beta-ClCs, +1% biaxial strain in the (001) plane by GW (G0W0 from PBE) -> calculated energy band gap 7.5 eV [observed: unstrained ClCs (ClCs type, Pm-3m): band gap = 8.3 eV (mostly low-temperature values)]
Br3Cl3Cs3Lu [R3m] by PBE0@PBE -> calculated minimum vertical band gap 6.343 eV
AlO4Ta [Cmc21], +3% uniaxial strain along [001] by DFT-PBE -> distance from O to its farthest first-shell neighbor 2.008 Å, average lateral strain -0.657 %
ScBiMn2O6 [R3] by DFT-PBE -> calculated energy band gap 0.0 eV
NbO4V [P-421m], spins ferromagnetic by DFT-PBEsol -> net magnetization 0.3 μB per atom
FeNi3Si8 [Cmmm] by DFT-PBE -> DOS within ~0.4 eV of E_F 0.223 states/eV per atom
KBiO3 [Pm-3m], on the lattice of KNbO3 by DFT-PBE -> aggregate compressional wave velocity V_P 6.631 km s⁻¹, polycrystalline transverse sound velocity 3.653 km s⁻¹, Debye temperature Θ_D from the average sound velocity 514.9 K
ordered Ge0.75Si0.25 [P-6m2], -1.5% uniaxial strain along [0001] by DFT-r2SCAN -> cell length a 3.965 Å, length of lattice vector c 12.78 Å, theoretical density 4.694 g/cm^3, average nearest-neighbor distance 2.395 Å, minimum first-shell distance around Si 2.370 Å, distance from Si to its farthest first-shell neighbor 2.411 Å
B1 BrNa by DFT-PBE -> incompressibility 19 GPa [observed: bulk modulus = 19.6 GPa (298 K, compressibility)]
Ge3Ti5 [P63/mcm], -1% biaxial strain in the (0001) plane by DFT-PBEsol -> ε_⊥ (normal to the (0001) plane) 0.424 %
ordered FeS0.75Te0.25 [P4mm], +2% biaxial strain in the (001) plane by vdW-DF (remark: doubtful) -> DOS within ~0.2 eV of E_F 0.612 states/eV per atom
ordered MoSe1.5Te0.5 [P3m1], +2.4% biaxial strain in the (0001) plane by GW (G0W0 from LDA) -> calculated energy band gap 0.7 eV [observed: MoSe1.5Te0.5 (alloy, P63/mmc): optical gap = 1.42 eV (1 layer, photoluminescence peak)]
O9Pb3Ti2Zr [Pm], +3% biaxial strain in the (010) plane by DFT-PBEsol -> calculated minimum vertical band gap 2.305 eV
GeO2 [I-4m2] by DFT-PBE -> calculated minimum vertical band gap 3.563 eV [observed: GeO2 (rutile, P42/mnm): band gap = 4.68 eV]
N7Ti6Zr [C2/m] by DFT-PBEsol -> cell volume per atom 10 Å3/atom
Fe6Se5Te [R3], at 2 GPa by DFT-PBE -> cell volume per atom 17 Å3/atom